Calculated properties

Calculations on chalcopyrite CdGeAs2 (I-42d) with optB88-vdW yield a longitudinal sound velocity of 4.09 km s⁻¹, a transverse sound velocity of 2.22 km s⁻¹ and a θ_D of 247 K. When CdGeAs2 (I-42d) is measured, the longitudinal speed of sound is 3.78 km/s and the Debye temperature is 253 K (single crystal).
Calculations on monoclinic B3Ba6BiS12 (P21/c) with revPBE (remark: it relaxed far from the starting structure) yield a calculated bandgap energy of 2.61 eV.
Calculations on rock-salt SSm (Fm-3m) (4f electrons not frozen in the core) with DFT-r2SCAN yield a magnetic moment of 2.96 μB per atom.
Calculations on ScNi2 (Fd-3m) with HSEsol yield a Sc spin magnetic moment m_s of 0.20 μ_B and a Ni spin magnetic moment m_s of 0.20 μ_B.
Calculations on EuOs4Sb12 (Im-3) with DFT-HSE06 yield a volume of 23.8 Å³/atom.
Calculations on trigonal CaN2Zn2 (P-3m1) with BEEF-vdW yield a unit-cell edge length a of 3.491 Å and a cell length c of 6.068 Å. Experimentally, it has a = 3.464, c = 6.01 Å (powder X-ray diffraction).
With DFT-PBEsol, we obtain for ErPt3 (Pm-3m) a volume of 16.5 Å³/atom. Measurements on it find a volume of 16.63 Å³/atom (diffraction).
Calculations on Ni2VGa (Fm-3m) with r2SCAN+D3 yield a formation energy from the elements of -0.32 eV atom⁻¹.